1. AgIn3As2Te2 in P-4m2, no. 115: r2SCANh volume 30.9 Å³/atom
2. Ba10Ge7O3 in P-6m2: DFT-r2SCAN volume 30.9 Å³/atom
3. La3WO6(BO3) in P6_3, no. 173: DFT-HSE06 volume 13.6 Å³/atom; vs measured: volume = 13.25 Å³/atom (diffraction)
4. Ba2SrZn2P4 in C2/m, no. 12: DFT-r2SCAN volume 24.8 Å³/atom
5. Na3Sn in I4/mmm: DFT-r2SCAN volume 27.6 Å³/atom
6. Al2O3 in Pbcn: DFT-HSE06 volume 8.3 Å³/atom; vs measured: Al2O3 (R-3c): volume = 8.47 Å³/atom (diffraction)
7. Cu2ZnSiTeS3 in P1, no. 1: r2SCAN+rVV10 volume 19.6 Å³/atom
8. Mg4Te3Se in Pmn2_1, no. 31: DFT-r2SCAN volume 31.8 Å³/atom
9. Mn3FeGe2 in Amm2, no. 38: DFT-r2SCAN volume 13.9 Å³/atom
10. monoclinic SrNb2O6: DFT-HSE06 volume 13.2 Å³/atom; vs measured: volume = 13.18 Å³/atom (diffraction)
11. Li4ZnTeO6 in C2, no. 5: DFT-r2SCAN volume 9.3 Å³/atom
12. Ti2TaC3 in Pnma, no. 62: DFT-r2SCAN volume 10.5 Å³/atom
13. LaIr2As2 in P4/nmm, no. 129: DFT-PBEsol volume 18.3 Å³/atom
14. Ti3Zn3O in Fd-3m, no. 227: DFT-r2SCAN volume 13.2 Å³/atom
15. Ni2InO4 in Fd-3m, no. 227: DFT-r2SCAN volume 10.9 Å³/atom
16. Cr3Rh7 in Amm2: DFT-r2SCAN volume 13.5 Å³/atom
17. Sc2SiTe in R-3m, no. 166: r2SCAN+rVV10 volume 22.9 Å³/atom
18. CuHg2GaTe4 in I-42m, no. 121: r2SCAN+rVV10 volume 30.6 Å³/atom
19. TaNi4Al3 in P4/mmm, no. 123: r2SCAN+rVV10 volume 12.4 Å³/atom
20. Ca2Cu6P5 in I4/mmm, no. 139: DFT-r2SCAN volume 14.9 Å³/atom
21. Hf3SiO8 in C2: DFT-r2SCAN volume 10.6 Å³/atom
22. BaCrTeO6 in C2, no. 5: r2SCAN+U volume 14.8 Å³/atom
23. Hg2Ge2As3P in C2, no. 5: r2SCAN+rVV10 volume 24.3 Å³/atom
24. Ca2MoO5 in C2: r2SCANh volume 15.0 Å³/atom
25. K3Mo2Br9 in P63/m: r2SCAN+U+rVV10 volume 31.3 Å³/atom; vs measured: volume = 30.41 Å³/atom (diffraction)
26. Y2OsC2 in Pnma: DFT-r2SCAN volume 16.2 Å³/atom
27. ScOs3B4 in Cmcm, no. 63: DFT-r2SCAN volume 10.7 Å³/atom; vs measured: volume = 10.68 Å³/atom (diffraction)
28. Tl3PrS3 in R-3, no. 148: DFT-HSE06 volume 32.7 Å³/atom
29. Ca4Pd3 in I-43d, no. 220, non-spin-polarized: DFT-r2SCAN volume 24.6 Å³/atom
30. BaLa2O4 in Fd-3m, no. 227: DFT-r2SCAN volume 20.6 Å³/atom
31. GaAl3N4 in Pm, no. 6: DFT-r2SCAN volume 10.6 Å³/atom
32. heazlewoodite-type Ni3Se2: DFT-r2SCAN volume 14.9 Å³/atom; vs measured: volume = 15.21 Å³/atom (diffraction)